InBiTe<sub>2</sub> (No. 160) / vdW-DF2 (remark: without LO-TO splitting) / top optical phonon 109 cm⁻¹
Ti4IrAu (P4/mmm) / MACE-MPA-0 (machine-learned potential) (remark: without LO-TO splitting) / top optical phonon 332 cm⁻¹
La<sub>4</sub>Mg<sub>3</sub>Ga (No. 166) / r2SCAN (remark: without LO-TO splitting) / top optical phonon 206 cm⁻¹
Sr<sub>2</sub>PtPd<sub>3</sub> (No. 166), biaxially strained by +1.6% in the (10-10) plane, cell otherwise fixed / PET-MAD-S 1.6 (machine-learned potential) (remark: without LO-TO splitting) / top optical phonon 194 cm⁻¹
MgFe<sub>2</sub>SiP (No. 107) / r2SCAN (remark: without LO-TO splitting) / top optical phonon 457 cm⁻¹
Sr<sub>4</sub>PtAu (No. 123) / r2SCAN (remark: without LO-TO splitting) / top optical phonon 140 cm⁻¹
Ba2TiPtO6 (Fm-3m) / PBEsol (remark: without LO-TO splitting) / top optical phonon 751 cm⁻¹
Al<sub>4</sub>PAs<sub>3</sub> (No. 115) / GFN1-xTB (tight binding) (remark: without LO-TO splitting) / top optical phonon 408 cm⁻¹
TiS<sub>2</sub> (No. 14) / r2SCAN (remark: without LO-TO splitting) / top optical phonon 413 cm⁻¹
CaRh<sub>2</sub>AlSi (No. 107), under 5 GPa pressure / r2SCAN (remark: without LO-TO splitting) / top optical phonon 405 cm⁻¹
LaHAt2 (#194) / HSE06+D3 (remark: without LO-TO splitting) / top optical phonon 840 cm⁻¹
CuSn<sub>2</sub>GaO<sub>4</sub> (No. 12), uniaxially strained by +2% along [001] / HSE12s (remark: without LO-TO splitting) / top optical phonon 663 cm⁻¹
Sc<sub>2</sub>Se<sub>3</sub> (No. 71), uniaxially strained by +0.5% along [010] / PET-OMat-S (machine-learned potential) (remark: without LO-TO splitting) / top optical phonon 267 cm⁻¹
Hf<sub>4</sub>C<sub>2</sub>SiSn (No. 187) / PBEsol (remark: without LO-TO splitting) / top optical phonon 597 cm⁻¹
In<sub>2</sub>Bi<sub>2</sub>Se<sub>5</sub> (No. 164), biaxially strained by -4.5% in the (0001) plane, cell otherwise fixed / r2SCAN+D3(BJ) (remark: without LO-TO splitting) / top optical phonon 195 cm⁻¹
In5AlAs3P3 (P3m1) / PET-MAD-S 1.6 (machine-learned potential) (remark: without LO-TO splitting) / top optical phonon 387 cm⁻¹
PbS2 (R-3m) / rVV10 (remark: without LO-TO splitting) / top optical phonon 228 cm⁻¹
MgV<sub>2</sub>O<sub>6</sub> (No. 12), uniaxially strained by -1.2% along [100] / r2SCAN (remark: doubtful: a label or description may not fit the structure that was computed; without LO-TO splitting) / top optical phonon 1010 cm⁻¹ [experiment: unstrained MgV2O6 (monoclinic brannerite-type, C2/m): highest zone-centre phonon = 922 cm⁻¹ (powder, 300 K, Raman)]
antimonselite (Sb<sub>2</sub>Se<sub>3</sub>), biaxially strained by -3% in the (100) plane, cell otherwise fixed / rVV10 (remark: without LO-TO splitting) / top optical phonon 206 cm⁻¹ [experiment: unstrained Sb2Se3 (orthorhombic Pbnm, Pnma): highest zone-centre phonon = 213.3 cm⁻¹ (single crystal, Raman spectroscopy)]
Sr<sub>2</sub>Li<sub>2</sub>CoO<sub>2</sub>S<sub>2</sub> (No. 139), uniaxial ε_[001] = +1.5%, ε<sub>⊥</sub> = 0 / PBEsol (remark: without LO-TO splitting) / top optical phonon 566 cm⁻¹
D022 NbAl<sub>3</sub> (No. 139), uniaxial ε_[100] = -1.5%, ε<sub>⊥</sub> = 0 / PET-OMat-S (machine-learned potential) (remark: without LO-TO splitting) / top optical phonon 362 cm⁻¹
3R-AgGaO<sub>2</sub>, [11-20], [0001] shear strain component = +1.5% / PET-OMAD-S+D3(BJ) (machine-learned potential) (remark: without LO-TO splitting) / top optical phonon 659 cm⁻¹ [experiment: unstrained AgGaO2 (3-layer polytype, R-3m): highest zone-centre phonon = 674 cm⁻¹ (powder, Raman)]
Ta<sub>7</sub>Pt (No. 139), uniaxially strained by -0.5% along [100] / HSE06 (remark: without LO-TO splitting) / top optical phonon 195 cm⁻¹
CaFe<sub>2</sub>Si<sub>2</sub> (No. 139), uniaxially strained by -2% along [100] / HSE06 (remark: doubtful; without LO-TO splitting) / top optical phonon 362 cm⁻¹
RbAu<sub>3</sub>Si (No. 160), under biaxial strain of +1.5% in the (11-20) plane / HSE06 (remark: without LO-TO splitting) / top optical phonon 297 cm⁻¹
LaRh<sub>2</sub>Pd<sub>4</sub> (No. 139) / PBEsol (remark: without LO-TO splitting) / top optical phonon 231 cm⁻¹
MgCu4Sn (F-43m) / HSE06 (remark: without LO-TO splitting) / top optical phonon 296 cm⁻¹
LiIn<sub>2</sub>SbTe<sub>2</sub> (No. 119) / r2SCAN (remark: without LO-TO splitting) / top optical phonon 314 cm⁻¹
AgBa<sub>2</sub>N (R3m) / PBEsol (remark: without LO-TO splitting) / top optical phonon 339 cm⁻¹
GaAlP<sub>2</sub> (No. 160), under biaxial strain of -0.75% in the (0001) plane / N12 (remark: without LO-TO splitting) / top optical phonon 456 cm⁻¹
Ti<sub>6</sub>SeO<sub>5</sub> (No. 189), under biaxial strain of +1% in the (10-10) plane / CHGNet 0.3.0 (machine-learned potential) (remark: without LO-TO splitting) / top optical phonon 424 cm⁻¹
Cd<sub>2</sub>HfZn<sub>3</sub> (No. 123), with the lattice vectors of Mg<sub>2</sub>HfZn<sub>3</sub> / HSE06 (remark: without LO-TO splitting) / top optical phonon 166 cm⁻¹